Computed values

TcCrLiO4 in Cmc21 | HSE | largest atom-resolved magnetic moment: 2.50 Bohr magnetons | saturation magnetization: 0.00 T
MnCoZn2O4 in Pm | r2SCAN+U+rVV10 (remark: the magnetic order is undecided) | largest atom-resolved magnetic moment: 3.98 Bohr magnetons | saturation magnetization: 0.24 T | min(E_non-FM) − EFM: -89 meV per magnetic atom
Ga2Eu3 in C2/c | r²SCAN | largest atom-resolved magnetic moment: 6.95 Bohr magnetons | saturation magnetization: 1.78 T | abs(P(EF)): 30 % | min(E_non-FM) − EFM: 1 meV per magnetic atom
MnBeO3 in R-3c | GGA-PBE | largest atom-resolved magnetic moment: 2.28 Bohr magnetons | saturation magnetization: 0.00 T | min(E_non-FM) − EFM: -98.1 meV per magnetic atom
Th2MnN4 in I4/mmm | r²SCAN | largest atom-resolved magnetic moment: 2.28 Bohr magnetons | saturation magnetization: 0.00 T | min(E_non-FM) − EFM: -207.6 meV per magnetic atom
Rb2Co2O5 in Cmce | r2SCAN+U | largest atom-resolved magnetic moment: 2.79 Bohr magnetons | saturation magnetization: 0.00 T | min(E_non-FM) − EFM: -498.8 meV per magnetic atom
PuNi3-type Ni3Y | r²SCAN | largest atom-resolved magnetic moment: 0.38 Bohr magnetons | saturation magnetization: 0.14 T | abs(P(EF)): 36 % | min(E_non-FM) − EFM: 4 meV per magnetic atom; vs expt.: ordered moment = 0.057 μB (for Ni, neutron diffraction), saturation moment per atom = 0.03 μB (magnetic measurement)
CdPt4Gd in F-43m | r²SCAN (remark: the magnetic order is undecided) | largest atom-resolved magnetic moment: 7.04 Bohr magnetons | saturation magnetization: 0.00 T | abs(P(EF)): 0.0 % | min(E_non-FM) − EFM: -2 meV per magnetic atom
Bi2NiMnO6 in P21/c | r²SCAN | largest atom-resolved magnetic moment: 2.61 Bohr magnetons | saturation magnetization: 0.51 T | min(E_non-FM) − EFM: 4 meV per magnetic atom; vs expt.: Bi2NiMnO6 (monoclinic double perovskite, C2): saturation moment per atom = 0.41 μB (ceramic, 5 K, magnetic hysteresis loop)
LuMoF5 in P4/m | r2SCAN+U | largest atom-resolved magnetic moment: 2.15 Bohr magnetons | saturation magnetization: 0.00 T | min(E_non-FM) − EFM: -40 meV per magnetic atom
Ni2CsF8 in P2/m | r2SCAN+U (remark: the magnetic order is undecided) | largest atom-resolved magnetic moment: 0.95 Bohr magnetons | saturation magnetization: 0.07 T | min(E_non-FM) − EFM: 0.0 meV per magnetic atom
CrFe2Cl6 in Pnnm | r2SCAN+U | largest atom-resolved magnetic moment: 3.58 Bohr magnetons | saturation magnetization: 0.00 T | min(E_non-FM) − EFM: -31 meV per magnetic atom
Li2TiV3O8 in R-3m | r²SCAN | largest atom-resolved magnetic moment: 1.24 Bohr magnetons | saturation magnetization: 0.00 T | min(E_non-FM) − EFM: -5 meV per magnetic atom
Sn2Co6Mn3Te in Immm | r²SCAN | largest atom-resolved magnetic moment: 3.54 Bohr magnetons | saturation magnetization: 1.24 T | abs(P(EF)): 94 % | min(E_non-FM) − EFM: 131.8 meV per magnetic atom
CuFeS2 in Pna21 | r²SCAN | largest atom-resolved magnetic moment: 3.35 Bohr magnetons | saturation magnetization: 0.00 T | min(E_non-FM) − EFM: -422 meV per magnetic atom; vs expt.: CuFeS2 (chalcopyrite, tetragonal, I-42d): ordered moment = 3.23 μB (for Fe, 300 K, powder neutron diffraction)
Cr2NiGeO6 in R3 | r2SCAN+U | largest atom-resolved magnetic moment: 2.39 Bohr magnetons | saturation magnetization: 0.24 T | min(E_non-FM) − EFM: -41 meV per magnetic atom
TiTeI in C2/m | r2SCAN+rVV10 (remark: the magnetic order is undecided) | largest atom-resolved magnetic moment: 0.92 Bohr magnetons | saturation magnetization: 0.13 T | abs(P(EF)): 100 % | min(E_non-FM) − EFM: 1 meV per magnetic atom
CuBa2TeO6 in I4/mmm | r²SCAN | largest atom-resolved magnetic moment: 0.66 Bohr magnetons | saturation magnetization: 0.00 T | min(E_non-FM) − EFM: -26 meV per magnetic atom
Co2La6Sr3N9 in I4/mmm | GGA-PBE | largest atom-resolved magnetic moment: 1.36 Bohr magnetons | saturation magnetization: 0.00 T | abs(P(EF)): 0.0 % | min(E_non-FM) − EFM: -101 meV per magnetic atom
Cs2La2CoS5 in Cmcm | r2SCAN+rVV10 | largest atom-resolved magnetic moment: 2.31 Bohr magnetons | saturation magnetization: 0.00 T | min(E_non-FM) − EFM: -21 meV per magnetic atom
Ga2CrVO6 in R3 | GGA-PBE | largest atom-resolved magnetic moment: 2.47 Bohr magnetons | saturation magnetization: 0.58 T | abs(P(EF)): 100 % | min(E_non-FM) − EFM: 9 meV per magnetic atom
Re2GdSiC in Cmcm | r²SCAN | largest atom-resolved magnetic moment: 7.01 Bohr magnetons | saturation magnetization: 0.00 T | abs(P(EF)): 0.0 % | min(E_non-FM) − EFM: -7 meV per magnetic atom
Mn2HgTe2 in I4/mmm | r2SCAN+rVV10 | largest atom-resolved magnetic moment: 4.18 Bohr magnetons | saturation magnetization: 0.00 T | min(E_non-FM) − EFM: -337.9 meV per magnetic atom
NiBa2SbO6 in R-3m | r²SCAN | largest atom-resolved magnetic moment: 1.67 Bohr magnetons | saturation magnetization: 0.00 T | min(E_non-FM) − EFM: -15 meV per magnetic atom
CoMn2Ge2 in C2/m | r²SCAN | largest atom-resolved magnetic moment: 3.58 Bohr magnetons | saturation magnetization: 1.21 T | abs(P(EF)): 36 % | min(E_non-FM) − EFM: 16.1 meV per magnetic atom
Co8O(PO4)4Cl3 in P1 | r2SCAN+U | largest atom-resolved magnetic moment: 2.78 Bohr magnetons | min(E_non-FM) − EFM: -33 meV per magnetic atom
FeSr2O3F in P4/nmm | r2SCAN+U | largest atom-resolved magnetic moment: 3.78 Bohr magnetons | saturation magnetization: 0.00 T | min(E_non-FM) − EFM: -214 meV per magnetic atom
KFeO2 in P3221 | r2SCAN+U | largest atom-resolved magnetic moment: 3.66 Bohr magnetons | saturation magnetization: 0.00 T | min(E_non-FM) − EFM: -345 meV per magnetic atom; vs expt.: KFeO2 (Pbca): ordered moment = 3.91 μB (for Fe, neutron powder diffraction)
MoAlFeO6 in Immm | GGA-PBE | largest atom-resolved magnetic moment: 3.39 Bohr magnetons | saturation magnetization: 0.00 T | min(E_non-FM) − EFM: -21 meV per magnetic atom
Fe2Si2O7 in C2/m | r²SCAN | largest atom-resolved magnetic moment: 3.91 Bohr magnetons | saturation magnetization: 0.00 T | min(E_non-FM) − EFM: -59 meV per magnetic atom
MnNaGe in P4/nmm | r²SCAN | largest atom-resolved magnetic moment: 3.91 Bohr magnetons | saturation magnetization: 0.70 T | abs(P(EF)): 12 % | min(E_non-FM) − EFM: 16.3 meV per magnetic atom
Ra2AcAgCu2O7 in Pmmm | r²SCAN | largest atom-resolved magnetic moment: 0.46 Bohr magnetons | saturation magnetization: 0.00 T | abs(P(EF)): 0.0 % | min(E_non-FM) − EFM: -33 meV per magnetic atom